Computed values

1. Ag-Cu-In compound AgCu2In [Cmmm, orthorhombic], on the lattice of AgCu2Al: GGA-PBE density of states within about 0.2 eV of the Fermi energy 0.255 states/eV per atom, avg. Fermi velocity vF 11.23 10⁵ m/s
2. PbGe2Si3N8 [Pm, monoclinic]: GGA-PBE (remark: doubtful: it includes the strain energy of another functional's geometry) formation energy from the elements -0.23 eV per atom
3. HfGeO4 [Cmmm, orthorhombic]: GGA-PBE calculated direct band gap 1.505 eV
4. lanthanum aluminum oxide (LaAlO3) [P3m1, trigonal]: GGA-PBEsol atomic volume 12.5 A^3/atom [experiment: LaAlO3 (Pm-3m): volume = 11.08 Å³/atom (diffraction)]
5. Mg3Cd3SeTe5 [P3m1, trigonal]: PBE0@PBE calculated direct band gap 2.120 eV
6. SnGeSiN4 [Pm, monoclinic], -3.6% biaxial strain in the (100) plane: GGA-PBEsol E_strained − E_unstrained 28.74 meV atom⁻¹, half-trace of the in-plane stress tensor (compression negative) -10.05 GPa
7. cubic ScPb2TaO6: WC atomic volume 13.3 A^3/atom
8. NaAgIn2S4 [C2/m], at 1 GPa: GGA-PBEsol atomic volume 19.8 A^3/atom
9. TiSiC2 [P3m1]: MACE-MPA-0 (machine-learned potential) wavenumber of the lowest-lying optical phonon at the Brillouin zone centre (negative if imaginary) 188.2 cm^-1
10. Fe2SeTe [C222, orthorhombic]: RPBE density of states within about 0.4 eV of the Fermi energy 1.246 states/eV per atom, maximum local spin moment 2.585 μB
11. Sb4S3Se3 [Pm, monoclinic], +1% uniaxial strain along [010], other dimensions held: HSE calculated electronic band gap 1.41 eV [experiment: Sb4S3Se3 (alloy, Pnma): band gap = 1.33 eV (nanostructure, optical absorption)]
12. Al2PAs [Pmm2]: PET-OMAD-S (machine-learned potential) total energy minus that of the P-4m2 configuration in which 22% of pairs are unlike 0.057 meV atom⁻¹
13. Ba2FeTaO6 [P4/mmm]: MACE-MPA-0 (machine-learned potential) (remark: not the ground state) atomic volume 13.9 A^3/atom
14. iron niobium sulfide (FeNbS4), atomically thin sheet: LDA (remark: not the ground state) E_vac − EF 5.80 eV
15. SiC [Cm, monoclinic]: GLLB-SC calculated direct band gap 1.565 eV [experiment: SiC (3C, F-43m): smallest direct gap = 6.0 eV (298 K)]
16. MnCoP [Pnma], -1.5% biaxial strain in the (001) plane: MACE-MPA-0 (machine-learned potential) atomic volume 11.0 A^3/atom [experiment: unstrained MnCoP (Pnma): volume = 11.63 Å³/atom (diffraction)]
17. InBN2 [P3m1]: PET-OMAD-S (machine-learned potential) (remark: without LO-TO splitting) ω_max(Γ) 1132 cm^-1
18. Sr2HfMnO6 [P4/mmm], at 10 GPa: GGA-PBEsol (remark: not the ground state) atomic volume 11.8 A^3/atom
19. In4Te2SeS [I-4m2], +4.5% biaxial strain in the (001) plane: GGA-PBEsol atomic volume 28.0 A^3/atom
20. ice VIII (H2O) [I41/amd, tetragonal], -0.5% biaxial strain in the (001) plane: PBE+D3(BJ) lattice parameter a 4.676 Å, cell parameter along the c axis 6.779 Å, mass density 1.614 g/cm³, average nearest-neighbor distance ⟨dNN⟩ 0.991 Å, strain along the (001) plane normal 0.167 % [experiment: H2O (ice VIII, I41/amd): a = 4.8, c = 6.99 Å (110 K, metastable at atmospheric pressure); unstrained H2O (ice VIII, I41/amd): density = 1.5 g/cm³ (110 K)]
21. In2GaPAs2 [Cm, monoclinic], -2% biaxial strain in the (001) plane: HSE06+D4 calculated direct band gap 1.056 eV
22. gallium aluminum oxide (Ga3AlO6) [Cm, monoclinic], +0.75% uniaxial strain along [001]: GLLB-SC calculated electronic band gap 4.81 eV [experiment: Al0.5Ga1.5O3 (alloy, monoclinic beta, C2/m): band gap = 5.15 eV (film, XPS energy loss onset)]
23. tin germanide (Sn5Ge) [Cm, monoclinic], +3.6% biaxial strain in the (010) plane, other dimensions held: GGA-PBEsol average nearest-neighbor distance ⟨dNN⟩ 2.791 Å, minimum first-shell coordination distance d_min of Ge 2.718 Å, longest Ge–neighbour distance in the first coordination sphere 2.793 Å
24. Ti2CuAl3 [Cm]: GGA-PBE density of states within about 0.2 eV of the Fermi energy 0.749 states/eV per atom
25. zinc mercury telluride (ZnHg5Te6) [P31m, trigonal]: PET-OMAD-S (machine-learned potential) K0 43 GPa
26. CsAuBr2Cl [Cm, monoclinic]: GGA-PBEsol minimum first-shell coordination distance d_min of Cl 2.333 Å, longest Cl–neighbour distance in the first coordination sphere 2.363 Å
27. In2Al2As2SbP [P1, triclinic], P1 order with 56% unlike pairs: GGA-PBE calculated electronic band gap 0.29 eV
28. tungsten cobalt phosphide (W4CoP) [P4/mcc, tetragonal]: MACE-MPA-0 (machine-learned potential) G_VRH 106.8 GPa, Young's modulus E in the Hill approximation 283.8 GPa, C11 424.3 GPa, C12 244.0 GPa, C13 201.2 GPa, C33 358.7 GPa
29. Sb2SeTe2, atomically thin sheet, +0.5% biaxial strain in its plane: GGA-PBE (remark: doubtful) CBM depth below vacuum 4.29 eV
30. Ga2PAs [Cmm2, orthorhombic], -3% uniaxial strain along [100], other dimensions held: LDA calculated electronic band gap 0.94 eV [experiment: unstrained GaP0.5As0.5 (alloy, F-43m): band gap = 2.05 eV]
31. Zr2Nb3CN4 [Immm, orthorhombic], on the lattice of Ti2Nb3CN4: LAK density of states within about 0.2 eV of the Fermi energy 0.346 states/eV per atom
32. Si3CGe2 [P3m1, trigonal], -1.5% biaxial strain in the (10-10) plane: GGA-PBEsol cell parameter along the c axis 8.943 Å, mass density 3.934 g/cm³, average nearest-neighbor distance ⟨dNN⟩ 2.131 Å, minimum first-shell coordination distance d_min of Ge 2.288 Å, longest Ge–neighbour distance in the first coordination sphere 2.349 Å, strain along the (10-10) plane normal 1.179 %